DFT results

trirutile nickel tantalate | GAM | largest spin moment on one atom: 1.551 μB; vs experiment: ordered moment = 1.6 μB (for Ni, 1.5 K, neutron powder diffraction)
orthorhombic cadmium selenide(1 0 0) surface in Pmmn, orthorhombic, 10.8 Å film | HISS | ionization energy: 6.63 eV; vs experiment: CdSe (P63mc): ionisation energy = 6.65 eV
GeCu2O4 in Fddd, Ta substituting for Ge, 1 in 4 | SevenNet-0 (machine-learned potential) (remark: not the ground state; doubtful: it relaxed to a cell whose proportions differ from the given one's by over 8%) | substitution energy: -3.98 eV
WIr8 in I4/mmm, (001) surface, 7.7 Å film | LDA | density of states within about 0.2 eV of the Fermi level: 1.275 states/eV per atom